RuB2-type OsB2 was studied in PBE+D3, where its a equals 2.861 Å, its cell parameter along the b axis equals 4.662 Å and its c-axis lattice parameter equals 4.069 Å. Experiment gives it a = 4.686, b = 2.873, c = 4.078 Å (orthorhombic OsB2 type, 300 K, Pmmn setting, powder XRD, on the paper's own axes).
Within revTPSS, TbVO4 [I41/amd] is found to have a ΔH_f of -3.02 eV per atom.
Ba5(BO3)3F [Pnma] was studied in AM05, where its a equals 7.660 Å, its cell parameter along the b axis equals 14.823 Å and its c-axis lattice parameter equals 10.257 Å. Experiment gives it a = 7.608, b = 14.83, c = 10.287 Å (293 K, diffraction, on the paper's own axes).
Na3MoO4Cl [P4/nmm] (single point on the r2SCAN geometry) was studied in QSGW, where its calculated E_g (direct) equals 8.82 eV.
rhombohedral BiFeO3 was studied in optB86b-vdW, where its V/N equals 12.3 Å³ per atom. Experimentally, it has a volume of 12.48 Å³/atom (diffraction).
Within r2SCANh, Th3P4-type Nd3Te4 is found to have an a of 9.545 Å. Measurements on it find a = 9.43 Å (diffraction).
Within RPBE, C15 LaRu2 [Fd-3m] is found to have a V/N of 19.5 Å³ per atom. In experiments on LaRu2 (Fd-3m), the volume is 19.05 Å³/atom (diffraction).
Within BEEF-vdW, orthorhombic Sb2Se3 [Pnma] is found to have an a of 12.854 Å, a cell parameter along the b axis of 4.060 Å and a c-axis lattice parameter of 11.891 Å. Measurements on it find a = 11.68 Å (300 K, on the paper's own axes).
YCu2 [Imma] was studied in B3LYP, where its a equals 4.300 Å, its cell parameter along the b axis equals 7.142 Å and its c-axis lattice parameter equals 7.508 Å. In the lab, it shows a = 4.308, b = 6.891, c = 7.303 Å (diffraction, on the paper's own axes).
rocksalt KBr [Fm-3m] was studied in RPBE (remark: without LO-TO splitting), where its ω_max(Γ) equals 83 1/cm. Experimentally, KBr (Fm-3m) has a highest zone-centre phonon of 115 cm⁻¹ (film, far-infrared transmission).
Pb3BiV3O12 [Cc] was studied in r2SCANh, where its V/N equals 16.4 Å³ per atom.
D024 TiNi3 was studied in DFT-r2SCAN, where its a equals 5.051 Å and its c-axis lattice parameter equals 8.231 Å. Experimentally, it has a = 5.09, c = 8.29 Å (DO24).
Within r2SCAN+D3, LuNi2B2C [I4/mmm] is found to have a net spin moment of 0.00 μB per atom.
Within DFT (LDA), B2 MgAg is found to have a bulk elastic modulus of 83 GPa. Measurements on it find a bulk modulus of 66 GPa.
EuPd2Si2 [I4/mmm] was studied in r2SCAN, harmonic (remark: the same as without the splitting, since it is a metal in r²SCAN), where its maximum phonon frequency at Γ with the non-analytical term correction equals 361 1/cm.
TlTiO(PO4) [Pna21] was studied in DFT-HSE06, where its optical permittivity ε_opt equals 3.86.
clinopyroxene CaFeSi2O6 was studied in r2SCAN+rVV10 (remark: in its own antiferromagnetic order), where its net spin moment equals 0.00 μB per atom.
Within mTASK, BeAl2O4 [Pnma] (single point on the r2SCAN geometry) is found to have a calculated band-gap energy of 9.25 eV. In the lab, BeAl2O4 (Pnma) shows a band gap of 9.0 eV (approximate value).
Within B3LYP, Hg3AsS4Br [P63mc] (remark: it relaxed far from the starting structure) is found to have a V/N of 31.1 Å³ per atom.
wurtzite ZnS was studied in DFT-r2SCAN (remark: of the electrons alone, at long wavelengths), where its refractive index (RI) equals 2.32 and its refractive index anisotropy (Δn) equals 0.0234. As measured, ZnS (cubic, F-43m) has a refractive index of 2.3 (at 1060 nm, 298 K). As measured, ZnS (wurtzite, P63mc) has a size of the birefringence of 0.02.
IrSe2 [Pnma] was studied in DFT-PBE, where its ΔH_f equals -0.33 eV per atom.
Within G0W0 from PBE, Bi3O4Cl [C2/c] (single point on the r2SCAN geometry) is found to have a calculated E_g (direct) of 3.85 eV.
hauerite (MnS2) was studied in HSE06+D3 (remark: D3 may have made this false; in its own antiferromagnetic order), where its net spin moment equals 0.00 μB per atom.
Within HSEsol, wurtzite ZnO [P6_3mc] is found to have a C33 of 232 GPa, a C44 of 42.6 GPa and a C66 of 45.4 GPa. In the lab, it shows a C33 of 210.9 GPa (single crystal, 300 K), a C44 of 42.5 GPa (at room temperature, on a single crystal) and a C66 of 44.3 GPa (hexagonal, class 6mm).